First-principles data

Compound  Symmetry  System  Functional  Remark  Result  measured
Sr3Fe2O4Cl2  I4/mmm  -  PBEsol+DMFT  -  largest lasting moment of a d shell in the paramagnet 3.812 μB; largest instantaneous moment of a d shell 3.851 μB  -
hcp elemental ruthenium  -  +2.25% shear, axes [1-100] and [0001]  r2SCAN meta-GGA  -  mean distance to the nearest neighbour 2.616 Å; shortest distance from Ru to its first shell of neighbours 2.616 Å; longest distance from Ru to its first shell of neighbours 2.709 Å  -
ordered Zr0.5Ti0.5O2  Pmmm  -  DFT-LDA  -  theoretical smallest direct gap 1.773 eV  Zr0.5Ti0.5O2 (alloy, Pbcn): band gap = 3.65 eV (diffuse reflectance at room temperature)
Ta2Cu3  I4/mmm  -  r2SCAN meta-GGA  -  lattice constant a 2.769 Å; lattice constant c 18.48 Å; density 12.95 g/cm³; mean distance to the nearest neighbour 2.643 Å  -
Cd2Sn2HgTe5  P-1  P-1 ordering, 56% unlike pairs  DFT (PBEsol)  -  density 7.605 g/cm³; mean distance to the nearest neighbour 3.012 Å; lattice constant a 7.472 Å; lattice constant b 7.484 Å; lattice constant c 11.40 Å  -
AgIn2F7  R-3m  -  LAK  -  theoretical smallest direct gap 1.202 eV  -
InMnGaBr6  P312  -  MS2  -  theoretical band gap 1.18 eV  -
Pb3CdSeTe3  Cm  +1% biaxial strain in the (001) plane  DFT (PBEsol)  -  hole mass (harmonic mean over directions) 0.195 m_e; energy relative to the unstrained cell 1.489 meV/atom; mean in-plane stress, positive in tension 0.800 GPa  -
NbMoSi2C4  P3m1  -  HISS  -  theoretical band gap 0.00 eV  -
Pt10NiPd  P2/m  -  EAM (force field)  -  volume 15.1 Å³ per atom  -
Co4Ni3Ag  P2/m  -  MACE-MPA-0 (machine-learned potential)  without LO-TO splitting  highest zone-center phonon frequency 280 cm⁻¹  -
wurtzite magnesium telluride  -  -  HSE06 hybrid DFT  -  theoretical band gap 3.28 eV  band gap = 3.49 eV (β, wurtzite, direct)
InBiS2  C2/c  -  r2SCAN meta-GGA  -  formation energy -0.52 eV per atom  -
LaIrAs  I41md  -4.5% uniaxial strain along [100], other dimensions held  MACE-MPA-0 (machine-learned potential)  -  energy relative to the unstrained cell 19.90 meV/atom; uniaxial stress, positive in tension -6.749 GPa  -
CoAg3  Pm-3m  -  HSE06 hybrid DFT  -  density of states within about 0.2 eV of the Fermi level 0.237 states/eV per atom; largest spin moment on one atom 2.050 μB  -
Sr3In2O6  I4/mmm  +0.75% biaxial strain in the (001) plane  r2SCAN meta-GGA  -  strain normal to the (001) plane -0.502 %  -
ZnLuAlTe4  I-4  -  HSE06 hybrid DFT  -  theoretical smallest direct gap 2.900 eV  -
WZnAl2  I-4m2  -  r2SCAN meta-GGA  -  volume 14.5 Å³ per atom  -
GdCuSTe  R-3m  +0.5% uniaxial strain along [0001]  DFT (PBEsol)  -  hole mass (harmonic mean over directions) 0.532 m_e; largest spin moment on one atom 6.749 μB; energy relative to the unstrained cell 0.076 meV/atom; uniaxial stress, positive in tension 0.288 GPa  -
HfFe4Al  F-43m  ↑↑↓↓ spin order  DFT-LDA  -  density of states within about 0.2 eV of the Fermi level 1.655 states/eV per atom; largest spin moment on one atom 0.694 μB; energy relative to the parallel start 111.6 meV per Fe atom  -
Sr2GaP2O8F2  P21/c  biaxial ε∥ = +0.75%, (001) plane  r2SCAN meta-GGA  -  lowest optical phonon at the zone centre (negative if imaginary) 60.57 cm⁻¹  -
C12H14Cl2P2O8  P-1  -  DFT-LDA  -  hole mass (harmonic mean over directions) 2.963 m_e  -
Lu2Cr2C3  C2/m  -1.6% biaxial strain in the (100) plane  PET-MAD-S 1.6 (machine-learned potential)  -  volume 12.3 Å³ per atom  -
Ta5V4Co  P4/mmm  -  PET-OMat-S (machine-learned potential)  -  elastic constant C44 32.95 GPa; Poisson's ratio (Hill average) 0.401; longitudinal speed of sound in a polycrystal 4.318 km/s; transverse speed of sound in a polycrystal 1.757 km/s; elastic Debye temperature 237.3 K  -
LaErLi2Si2  P-3m1  on the lattice of LaErCu2Si2  HISS  -  net magnetic moment 0.51 μB per atom  -
Au3AgSn3  Cm  biaxial ε∥ = -0.5%, (100) plane  TM  -  theoretical band gap 0.00 eV  -
Ge6SiC  P3m1  under biaxial strain of -3.6% in the (0001) plane, other dimensions fixed  N12  -  density of states within about 0.2 eV of the Fermi level 0.088 states/eV per atom; energy relative to the unstrained cell 34.62 meV/atom; mean in-plane stress, positive in tension -8.329 GPa  -
Cu2O  Pn-3m  -  BEEF-vdW  -  hole mass (harmonic mean over directions) 0.570 m_e  hole mass = 0.7 m_e
TiTe2  -  sheet  DFT-LDA  without LO-TO splitting  highest zone-center phonon frequency 281 cm⁻¹  -
ordered Hg0.5Cd0.5Se0.5Te0.5  Fmm2  -  Stillinger-Weber (force field)  -  bulk modulus 47 GPa  -
YInCl6  C2/m  -  r2SCAN+D3(BJ)  -  median energy of the optical transitions 9.240 eV; energy relative to the C2 order -4.001 meV/atom  -
CaCu2O3  Pmmn  -  PET-OMAD-S (machine-learned potential)  -  volume 12.1 Å³ per atom  -